Simulation summary

formula	symmetry	system	observed	theory	remark	result
Al3 As2 P1	P6$_3$mc, No. 186	-1% uniaxial strain along [1-100]	-	sX-LDA	-	calculated VBM–CBM gap 1.8 eV
B5P3AsSb	R3m	+1.8% shear strain between [1-100] and [0001]	-	r²SCAN	without LO-TO splitting	top zone-centre optical mode 809 cm⁻¹
Na1 Rh1 Te2	R3m, No. 160	-	-	HSE06	doubtful	hole effective mass m$_h$* harmonically averaged over directions 0.675 m_0
Ga5 In1 P1 Sb5	Pmm2, No. 25	-	-	LDA	-	volume 27 Å^3/atom
Br3 Cl1 Hf2 Se4	P1, No. 1	-	-	vdW-DF-cx	doubtful: it includes the strain energy of another functional's geometry	formation energy per atom -1.3 eV/atom
fluorite-type barium fluoride	-	+1.6% biaxial strain in the (110) plane, other dimensions held	unstrained BaF2 (fluorite, Fm-3m): highest zone-centre phonon = 240.9 cm⁻¹ (single crystal, 300 K, Raman spectroscopy)	r²SCAN	without LO-TO splitting	top zone-centre optical mode 235 cm⁻¹
Pb4SnSTe4	R3m	-	-	r²SCAN	-	hole effective mass m$_h$* harmonically averaged over directions 0.165 m_0
Co6ZnGaSn4	P6/mmm	-	-	PBEsol	-	DOS within ~0.4 eV of E$_F$ 1.056 states/eV per atom; near-E$_F$ spin polarization -48.28 %; largest local spin magnetic moment μ$_{spin}$ 0.751 μB
Al3 Cu3 Nb1 Ti1	P4mm, No. 99	-	-	AM05	-	DOS within ~0.2 eV of E$_F$ 0.623 states/eV per atom
CsCl-type MnRh	-	+2.4% biaxial strain in the (110) plane, other dimensions held	-	r²SCAN	-	calculated VBM–CBM gap 0.0 eV
Mo1 N1 W1	P4/nmm, No. 129	-	-	PBEsol	-	formation energy per atom -0.3 eV/atom
wurtzite GaN	P63mc	+6.75% shear strain between [1-100] and [11-20]	unstrained GaN (P63mc): band gap = 3.39 eV (300 K)	r2SCAN-L	-	calculated VBM–CBM gap 1.7 eV